Simulation summary

## Sr2SnI6 [R-3m], at a pressure of 2 GPa
HSE06+D3 results
cell length a: 4.551 Å
c-axis lattice parameter: 60.23 Å
mass per unit volume: 4.865 g/cm3
average nearest-neighbor distance: 3.197 Å
minimum first-shell coordination distance d_min of I: 3.161 Å
longest I bond length in the first coordination shell: 3.215 Å

## Pb2TiO4 [I4/mmm], at a pressure of 12 GPa
HSE06 results
cell length a: 3.807 Å
c-axis lattice parameter: 12.55 Å
mass per unit volume: 9.610 g/cm3
average nearest-neighbor distance: 2.070 Å
minimum first-shell coordination distance d_min of O: 1.904 Å
longest O bond length in the first coordination shell: 1.965 Å

## PX-phase PbTiO3
r²SCAN results
cell length a: 12.47 Å
c-axis lattice parameter: 3.790 Å
mass per unit volume: 6.834 g/cm3
average nearest-neighbor distance: 1.918 Å
measured: a = 12.385, c = 3.82 Å (293 K, synchrotron powder diffraction); PbTiO3 (P4mm): density 7.9 g/cm³ (single crystal)

## La5Ni2Sn4 [Pbam]
PBE results
cell length a: 7.882 Å
b: 17.75 Å
c-axis lattice parameter: 4.216 Å

## C12H36Br2P4Tc [I-42m], at a pressure of 1 GPa
rVV10 results
cell length a: 9.212 Å
c-axis lattice parameter: 11.67 Å
mass per unit volume: 1.885 g/cm3
average nearest-neighbor distance: 1.230 Å
minimum first-shell coordination distance d_min of H: 1.092 Å
longest H bond length in the first coordination shell: 1.099 Å
measured: C12H36Br2P4Tc (I-42m) at ambient pressure: a = 9.477, c = 12.123 Å (150 K, X-ray diffraction)

## ZrGeSiN4 [Imma]
r²SCAN results
cell length a: 5.955 Å
b: 5.971 Å
c-axis lattice parameter: 8.447 Å
mass per unit volume: 5.483 g/cm3
average nearest-neighbor distance: 1.886 Å
minimum first-shell coordination distance d_min of N: 1.750 Å

## Zr4SiN5 [R-3m]
r²SCAN results
cell length a: 3.106 Å
c-axis lattice parameter: 40.40 Å
mass per unit volume: 6.833 g/cm3
average nearest-neighbor distance: 2.180 Å
minimum first-shell coordination distance d_min of N: 2.044 Å
longest N bond length in the first coordination shell: 2.271 Å

## B2 MgO, at a pressure of 12 GPa
HSE06 results
cell length a: 2.562 Å
mass per unit volume: 3.978 g/cm3
average nearest-neighbor distance: 2.219 Å
minimum first-shell coordination distance d_min of Mg: 2.219 Å
longest Mg bond length in the first coordination shell: 2.219 Å
ΔV/V0: -6.376 %
measured: MgO (Fm-3m) at ambient pressure: density 3.58 g/cm³ (Irtran 5)

## Nb3Si2 [P4/mbm], at a pressure of 15 GPa
r²SCAN results
cell length a: 6.598 Å
c-axis lattice parameter: 3.413 Å
mass per unit volume: 7.487 g/cm3
average nearest-neighbor distance: 2.480 Å
minimum first-shell coordination distance d_min of Nb: 2.536 Å
longest Nb bond length in the first coordination shell: 2.625 Å

## Ni3Ag3Sn2 [P4mm], under biaxial strain of -1.2% in the (001) plane
r²SCAN results
cell length a: 4.047 Å
c-axis lattice parameter: 7.631 Å
mass per unit volume: 9.794 g/cm3
average nearest-neighbor distance: 2.660 Å
minimum first-shell coordination distance d_min of Ag: 2.744 Å
longest Ag bond length in the first coordination shell: 3.106 Å

## Ga7N3As4 [R3m], at a pressure of 8 GPa
r²SCAN results
cell length a: 3.572 Å
c-axis lattice parameter: 62.05 Å
mass per unit volume: 6.027 g/cm3
average nearest-neighbor distance: 2.119 Å
minimum first-shell coordination distance d_min of N: 1.910 Å
longest N bond length in the first coordination shell: 2.122 Å

## NbTiCo10 [P312], at 1.5 GPa
r²SCAN results
remark: doubtful
cell length a: 4.390 Å
c-axis lattice parameter: 8.248 Å
mass per unit volume: 8.808 g/cm3
average nearest-neighbor distance: 2.492 Å
mean distance d_avg of the 12 nearest atoms from the Ti site: 2.525 Å